Crystal; Space group; System; Theory; Remark; Result; lab value
NiAs-type ScTe; P63/mmc; +2% biaxial strain in the (0001) plane; SCAN; doubtful; Fermi velocity averaged over the Fermi surface 3.798 10⁵ m/s; -
ZnTe; #186; uniaxial strain ε = -1% along [0001]; LDA; -; mean atomic volume 28 Å³/atom; unstrained ZnTe (F-43m): volume = 28.22 Å³/atom (diffraction)
Ni₂CoFe; #216; -; SevenNet-l3i5 (machine-learned potential); -; "C11 123.5 GPa; C12 182.3 GPa; C44 145.8 GPa"; -
HfCl4; P2/c; -3% uniaxial strain along [001], other dimensions held; optB88-vdW; -; calculated smallest direct gap 3.921 eV; -
L12 NiAu₃; -; -; r²SCAN; -; Fermi velocity averaged over the Fermi surface 4.933 10⁵ m/s; -
15R-SiC; -; +1.5% equibiaxial strain in (0001); BLYP; -; electron band mass 0.37 m₀; unstrained SiC (15R, R3m): electron mass = 1 m_e
CrSr₂AsO₆; #225; -; PBE+U; -; cell parameter a 7.768 Å; -
Cr₄ZrN₅; #139; -; LDA; -; magnetic moment per atom 0.7 μB/atom; -
TaNbC2; P-6m2; -1.6% biaxial strain in the (0001) plane; LDA; -; mean atomic volume 11 Å³/atom; -
WC2SiO8; P3; -; rev-vdW-DF2; -; formation energy -1.4 eV per atom; -
Nb₃TaN₄; #25; uniaxial strain ε = +3% along [010]; PBE; doubtful; harmonic mean of the directional hole effective masses 0.203 m₀; -
BiSbS₃; -; nanosheet; HSE06@PBE; doubtful; calculated smallest direct gap 1.771 eV; -
PdCo; #12; -1% equibiaxial strain in (100); MEAM (force field); -; mean atomic volume 13 Å³/atom; -
PtAg₃; #221; +1.5% equibiaxial strain in (001); PET-OMAD-S (machine-learned potential); -; "elastic strain energy 2.244 meV atom⁻¹; mean biaxial stress (tension positive) 1.487 GPa"; -
CuBiSeO; #129; -3% equibiaxial strain in (110); PBEsol; without LO-TO splitting; highest-frequency Γ mode without LO–TO splitting 460 cm-1; -
Co6HfZr2Si6; C2/m; -0.75% uniaxial strain along [100]; LDA; -; "density of states within about 0.4 eV of the Fermi energy 0.560 states/eV per atom; elastic strain energy 0.737 meV atom⁻¹; uniaxial stress σ (positive in tension) -2.276 GPa"; -